Calculated properties

When a substitutional Zn impurity at the Ga site in CuPt-ordered In0.5Ga0.5P (R3m) (14.3% Zn) is calculated with PBEsol+D3, the calculated widest gap in the density of states around E_F is 0.653 eV and the calculated energy gap between occupied and unoccupied states is 0.000 eV. As measured, undoped In0.5Ga0.5P (CuPt-ordered, R3m) has a band gap of 1.85 eV (298 K, ordered alloy, smallest gap observed). When orthorhombic ordered In0.6Al0.4P (Imm2) is calculated with DFT-PBE, the heat of formation is -0.38 eV per atom. When orthorhombic Mg2Zn2SeTe3 (Pmm2) is calculated with DFT-PBE, the a is 4.403 angstrom, the lattice constant b is 8.775 angstrom, the lattice constant c is 6.246 angstrom, the density ρ is 4.412 g/cc, the mean distance to the closest neighbouring atom is 2.634 angstrom and the average nearest-neighbor distance around Zn (CN = 4) is 2.650 angstrom. When cubic HfGe2N4 (Fd-3m) is calculated with DFT-r2SCAN, the density ρ is 8.136 g/cc, the mean distance to the closest neighbouring atom is 2.029 angstrom, the a is 8.527 angstrom, the average nearest-neighbor distance around Ge (CN = 4) is 2.028 angstrom and the average nearest-neighbor distance around Hf (CN = 4) is 2.036 angstrom. We ran DFT-PBEsol on a substitutional Pb impurity at the Na site in rhombohedral NaScO2 (R-3m) (under +4.5% of biaxial strain in the (0001) plane, 1 in 7) and found that its substitution energy E_sub is 3.95 eV. We ran PBE+D3 on a free-standing 2D crystal of rhombohedral InSe (indium(II) selenide) (R3m) (1 layer) and found that its CBM depth below vacuum is 4.33 eV. In experiments on InSe (layered, R3m), the electron affinity is 4.45 eV (few layers). When the (11-20) facet of rhombohedral AlCu (R-3m) (9.6 Å film) is calculated with DFT (LDA) (remark: doubtful: it includes the strain energy of another functional's geometry), the γ_surf is 1.38 J/m^2. When a neutral vacant Si site (site 9 of 11) in monoclinic GeSi11 (Cm) (36-atom cell) is calculated with DFT-PBEsol, the mean radial shift ⟨Δr⟩ of the defect's first neighbours (negative if inward) is -0.196 angstrom and the maximum atomic displacement in the host lattice is 0.228 angstrom. When the (111) facet of cubic Mo (molybdenum) (Im-3m) (4.6 Å film) is calculated with DFT-PBE, the γ_surf is 2.97 J/m^2. Experimentally, Mo (Im-3m) has a mean surface energy of 1.96 J/m² (solid at melting point). When monoclinic HfZrTi4N6 (C2/m) is calculated with DFT-r2SCAN, the DOS near E_F (about ±0.4 eV) is 0.370 states/eV per atom. We ran PET-OMat-S (machine-learned potential) on orthorhombic LiSi2N3 (Cmc2_1) and found that its heat of formation is -1.21 eV per atom. We ran r2SCAN+SOC on the (001) facet of orthorhombic ThRu2B2 (Fddd) (10.0 Å film) and found that its DOS near E_F (about ±0.2 eV) is 0.336 states/eV per atom. When the (001) facet of baddeleyite-type hafnium(IV) oxide (7.9 Å film) is calculated with HSE06+D3(BJ), the CBM depth below vacuum is 2.35 eV. In experiments on HfO2 (phase not stated), the electron affinity is 2.5 eV. When the (11-20) facet of hexagonal close-packed aluminium (15.8 Å film) is calculated with DFT-PBE, the work function is 4.12 eV. Measurements on Al (Fm-3m) find a work function of 4.1 eV (gate electrode metal). We ran DFT-PBEsol on Rb2KF3 (C2/c) and found that its transverse sound velocity v_t of the polycrystalline aggregate is 2.090 km/s and its Debye temperature from elastic wave velocities is 251.5 K. We ran PBE+D3 on trigonal Ga3P2Sb (P3m1) and found that its calculated E_gap is 0.00 eV. When Ga3P2Sb (alloy, F-43m) is measured, the band gap is 1.7 eV (film, spectroscopic ellipsometry). When corundum-type diindium trisulfide is calculated with PBE0 (remark: doubtful: the k-points may have missed a band edge, or a crossing of bands), the calculated widest gap in the density of states around E_F is 2.034 eV and the calculated energy gap between occupied and unoccupied states is 2.034 eV. As measured, In2S3 (β, I41/amd) has a band gap of 2.0 eV (direct). We ran HSE06@PBE on a free-standing 2D crystal of orthorhombic Pb3SnO4 (Pmm2) (2 layers) and found that its calculated direct band gap is 2.558 eV. When neutral Au on the Ag site (next to 8 Ag, 2 Au and 2 Sn) in tetragonal AuAg9InSn (P4mm) (24-atom cell, from the pure elements) is calculated with DFT-PBEsol, the E_f is -0.12 eV. We ran DFT-PBEsol on the (010) facet of orthorhombic RuRhCoAl3 (Amm2) (10.3 Å film) and found that its γ_surf is 2.49 J/m^2. When the (11-20) facet of trigonal ordered Hg0.5Zn0.5Te (P3m1) (4.5 Å film) is calculated with HSEsol, the ionization potential is 6.05 eV. We ran DFT-PBE on the (0001) facet of 4H-germanium (6.7 Å film, hydrogen-capped) and found that its surface energy referenced to the bulk and molecular H2 is 0.270 J/m^2. When a neutral vacant Sr site (6-fold site) in trigonal Sr2SbCl (P3m1) (36-atom cell, from the pure elements) is calculated with WC, the E_f is 4.31 eV. We ran AM05 on tetragonal WNi (P4/mmm) and found that its DOS near E_F (about ±0.2 eV) is 0.921 states/eV per atom and its average electron speed at the Fermi level is 4.125 10⁵ m/s.